Computed values

Compound, System, Theory, Ionization potential [eV], observed
Te1 Zn1, "(110) surface, film thickness 10.9 Å", DFT (PBE), 5.19, ionisation energy 5.76 eV ((110) face)